Formula & Symmetry & Case & Method & Volume per atom [Å³ per atom] & experimental value \\
\hline
Zr3Hf2AlC2 & P3m1 & - & DFT (PBEsol) & 17 & - \\
MoNiGa & P-62m, #189 & - & r2SCAN meta-GGA & 13 & - \\
ZrGeO4 & I4_1/a, #88 & ε_biax = -0.8% in the (100) plane & HSE06 hybrid DFT & 10 & unstrained ZrGeO4 (I41/a): volume 10.41 Å³/atom (diffraction) \\
CdZnSi2As4 & I-4 & +1% biaxial strain in the (100) plane & r2SCAN meta-GGA & 23 & - \\
W5Ta4 & C2/m, #12 & - & r2SCAN meta-GGA & 17 & - \\
ordered Mg0.75Zn0.25O & P3m1, #156 & uniaxial strain ∥ [0001]: -1% & rigid-ion Morse (force field) & 12 & - \\
TiTe3 & P2_1/m, #11 & - & DFT-LDA & 25 & - \\
In4Pb3GeTe4 & Cm, #8 & - & r²SCAN+rVV10 & 36 & - \\
NaH2N & P-42_1m, #113 & ε_biax = -1.5% in the (001) plane & HSE06+D3 & 9 & unstrained NaH2N (Fddd): volume 11.79 Å³/atom (diffraction) \\
La2Al2O2Se3S & Pmc2_1, #26 & - & DFT (PBEsol) & 19 & - \\
Ca2PN3 & Cmc2_1, #36 & - & DFT (PBEsol) & 14 & - \\
CsRbHgTe & I-4m2, #119 & - & r2SCAN meta-GGA & 43 & - \\
Ga5AgS8 & F-43m & - & DFT-LDA & 19 & - \\
SnBi4S7 & P-3m1, #164 & uniaxial strain ∥ [11-20]: +2.4% & DFT-LDA & 24 & - \\
L12 TiPd3 & - & ε_biax = -1.5% in the (111) plane & MEAM (force field) & 15 & unstrained TiPd3 (Pm-3m): volume 13.94 Å³/atom (diffraction) \\
MgP2 & I4122 & - & r2SCAN meta-GGA & 21 & - \\
TiWPt6 & P-6m2, #187 & - & DFT (PBEsol) & 15 & - \\
stannite Cu2ZnSiTe4 & I-42m & - & B3PW91 & 27 & - \\
HfRe & Pm-3m, #221 & - & r2SCAN meta-GGA & 17 & - \\
ZrPtPdMg & F-43m & - & r2SCAN meta-GGA & 17 & - \\
Y3ScAl4Ge4 & Cm, #8 & - & DFT (PBEsol) & 19 & - \\
Ba2SrV2O8 & R-3m, #166 & - & DFT (PBEsol) & 15 & - \\
hexagonal Li3Sb & - & - & DFT (PBEsol) & 19 & volume 19.88 Å³/atom (diffraction) \\
ordered In0.5Al0.25Ga0.25S & Cm, #8 & - & OFR2 & 23 & - \\